antiperovskite CInSc$_{3}$ by DFT-PBEsol -> atomic volume 18.3 Å3/atom
rhombohedral BiLi$_{2}$NbO$_{6}$ [R$\bar{3}$] by DFT-PBEsol -> atomic volume 11.2 Å3/atom
hexagonal Al$_{2}$GaInO$_{6}$ [P$\bar{6}$m2] by DFT (LDA) -> atomic volume 10.7 Å3/atom
half-Heusler PtSbSc by DFT-PBEsol -> atomic volume 21.0 Å3/atom
wurtzite GaAs [P63mc], +2.4% uniaxial strain along [11-20] by DFT-PBEsol -> atomic volume 23.0 Å3/atom; vs observed: unstrained GaAs (F-43m): volume 22.59 Å³/atom (diffraction)
tetragonal O$_{6}$RuSr$_{2}$Zr [P4/mmm] by DFT-PBE -> atomic volume 13.5 Å3/atom
ScGaN2 [P3m1] by DFT-PBE -> atomic volume 13.2 Å3/atom
β-LiAl [Fd-3m] by DFT (LDA) -> atomic volume 15.3 Å3/atom